Calculated properties

Calculations on Ta6MoRh (Cmmm) with LDA yield a ΔH_f of -0.19 eV/atom. Calculations on cubic perovskite strontium ferrate(IV) (Pm3̄m) (+3% equibiaxial strain in (110), other strain components zero) with r²SCAN yield a magnetic moment of 0.80 Bohr magnetons per atom. Experiment gives unstrained SrFeO3 (Pm-3m) a saturation moment per atom of 0.7 μB (in a saturating field, 4 K, pulsed-field magnetization along [111]). With r²SCAN, we obtain for RuPdAlGa (Pmmm) a V/N of 13.7 Å³ per atom. With rigid-ion Morse (force field), we obtain for MgO (magnesium oxide) (+0.8% [110] uniaxial strain) a strain energy of 0.477 meV atom⁻¹ and a uniaxial stress (tension positive) of 1.994 GPa. With GGA-PBEsol, we obtain for Ba₂IrNiO₆ (I4/mmm) (at the lattice parameters of Sr₂IrNiO₆) a calculated band gap of 0.00 eV. With r²SCAN, we obtain for Ba₂SeH₂ (P3̄m1) (P = 2 GPa) a minimum optical phonon frequency ω_min at the Γ point (imaginary modes negative) of 75.59 cm-1, an average high-frequency dielectric constant of 4.169, a n_∞ (orientational average) of 2.042 and a double refraction (n_e − n_o) of -0.006. Calculations on YPd₂Al₃ (P6/mmm) with RPA@r²SCAN yield a ΔH_f of -0.90 eV/atom. Calculations on ordered TiPtGe₀.₅Si₀.₅ (P4̄m2) with HSE yield a calculated band gap of 1.68 eV. With GGA-PBEsol, we obtain for In₃Al₂GaSb₆ (P31m) (+1.5% equibiaxial strain in (0001), other strain components zero) (remark: without LO-TO splitting) a highest phonon wavenumber at q = 0 (without LO–TO splitting) of 288 cm-1. With GGA-PBEsol, we obtain for Rb₂MoI₄Br₂ (I4/mmm) a magnetic moment of 0.22 Bohr magnetons per atom. Calculations on VPt (Pm3̄m) with HSE (remark: without LO-TO splitting) yield a highest phonon wavenumber at q = 0 (without LO–TO splitting) of 158 cm-1. Calculations on Ta2MoCo (P4/mmm) with BEEF-vdW yield a ΔH_f of -0.14 eV/atom.